First-principles data

In2CS [P3m1], (0001)-plane biaxial strain: -1% by MACE-MPA-0 (machine-learned potential) => mean atomic volume 21 Å3/atom
RbAu3Se2 [P-3m1] by MACE-MPA-0 (machine-learned potential) => formation enthalpy -0.5 eV per atom
Y5Ni2Bi [I4/mcm], (001)-plane biaxial strain: -1.2% by PBEsol => lattice constant a 7.508 Å, lattice parameter c 13.60 Å, mass density 6.678 g cm⁻³, mean nearest-neighbour distance 2.888 Å, shortest center-to-vertex distance in the Ni coordination polyhedron 2.784 Å, first-shell Ni bond distance (max.) 2.939 Å
MgSiAs2 [R-3m], (0001)-plane biaxial strain: +2% by MACE-MPA-0 (machine-learned potential) => lowest zone-center optical phonon frequency (negative if imaginary) 115.3 cm^-1
In2GaAs3 [I-4m2], (001)-plane biaxial strain: -3% by PET-OMAD-S (machine-learned potential) => E_strain 12.14 meV atom⁻¹, mean in-plane normal stress in the tension-positive convention -2.484 GPa
ordered W0.5Mo0.5O3 [P4mm], (001)-plane biaxial strain: +1% by r2SCAN => E_strain 3.532 meV atom⁻¹, mean in-plane normal stress in the tension-positive convention 4.297 GPa
Ni6BSi2 [P-62m] by PBE => mean atomic volume 10 Å3/atom [experiment: volume = 10.38 Å³/atom (diffraction)]
Ti2SiPb [P-6m2], -0.5% biaxial strain in the (0001) plane by PBE => mean atomic volume 20 Å3/atom